formula; space group; case; method; remark; volume [Å³ per atom]; experiment
ordered Cd0.5Hg0.5S0.5Te0.5; Pmm2, no. 25; biaxial ε∥ = +2%, (001) plane; PET-MAD-S 1.6 (machine-learned potential); -; 30.6; -
ordered W0.25Mo0.75; R-3m, no. 166; -; PBEsol; -; 15.4; -
Hg2SeTe; R3m; -; r2SCAN; -; 32.6; -
ordered SrHf0.5Zr0.5O3; Amm2, no. 38; -; MACE-MPA-0 (machine-learned potential); -; 14.6; -
Ba2H3NO6; P-62m, no. 189; +1% uniaxial strain parallel to [0001]; PBE+D4; -; 13.8; unstrained Ba2H3NO6 (P-62m): volume = 13.09 Å³/atom (150 K, diffraction)
Ba3Cr2MnO9; C2, no. 5; -; PBE+U; -; 13.6; -
Na2F; P-3m1, no. 164; -; r2SCAN; -; 19.2; -
BaPb2As2O8; P1, no. 1; -; PBEsol; -; 15.3; -
Sc3Al2GaN6; R3, no. 146; -; PBEsol; -; 12.4; -
ordered Al0.5Ga0.5N; C2/m, no. 12; -; LDA; -; 14.7; -
VMo3N4; P-3m1, no. 164; biaxial ε∥ = -1%, (0001) plane; PET-OMat-S (machine-learned potential); -; 9.6; -
Ti2V2CN; C2/m, no. 12; biaxial ε∥ = +1%, (001) plane; GFN1-xTB (tight binding); -; 11.2; -
Hg2STe; P3m1; -; Stillinger-Weber (force field); -; 29.0; -
ordered LiTa0.5Nb0.5O3; C2, no. 5; biaxial ε∥ = -3%, (001) plane; MACE-MPA-0 (machine-learned potential); -; 11.9; -
TaVO5; P4/nmm, no. 129; -; PBE; -; 13.4; TaVO5 (Pnma): volume = 16.19 Å³/atom (diffraction)
Ti3MoS2Se6; P3m1, no. 156; -; rev-vdW-DF2; -; 20.8; -
Pb3S2Se; Immm, no. 71; +0.75% uniaxial strain parallel to [100]; PBEsol; -; 26.7; -
Cd2Mn2O7; Fd-3m; -; MACE-MPA-0 (machine-learned potential); -; 11.4; -
ordered Sn0.5Ge0.5; P3m1, no. 156; biaxial ε∥ = +2.4%, (0001) plane; PBEsol; -; 29.6; -
Mo3ReS8; P-6m2, no. 187; at 0.5 GPa; PBE+D3(BJ); -; 17.0; -
ReSSe; R3m, no. 160; -; r2SCAN+rVV10; doubtful: it relaxed to a cell whose proportions differ from the given one's by over 8%; 19.6; -
PbCdO2; P4/mmm, no. 123; -; PET-OMat-S (machine-learned potential); -; 16.0; -
FeNiP; P-62m, no. 189; -; PET-OMat-S (machine-learned potential); -; 11.0; -
TiNb5CN5; P3m1, no. 156; at 8 GPa; SevenNet-l3i5 (machine-learned potential); -; 10.6; -
HfNbN2; P4/mmm, no. 123; -1% uniaxial strain parallel to [100]; PET-OMat-S (machine-learned potential); -; 11.3; -
L10 NiPt; P4/mmm; -; BLYP; -; 14.1; -
ordered NaBiS1.5Se0.5; Imm2, no. 44; -; PET-OMat-S (machine-learned potential); -; 24.9; -
LaNbSe4; P-4m2; -; PBEsol; -; 25.0; -
NbTaSi2; Pmm2; -1% uniaxial strain along [001]; PBEsol; -; 15.6; -
NbWS4; P-6m2; +1.5% biaxial strain in the (0001) plane; GFN1-xTB (tight binding); -; 17.2; -
VHfCN; P4/mmm, no. 123; -; PBEsol; -; 10.4; -
NbVN2; Pmma, no. 51; -; MACE-MPA-0 (machine-learned potential); -; 9.8; -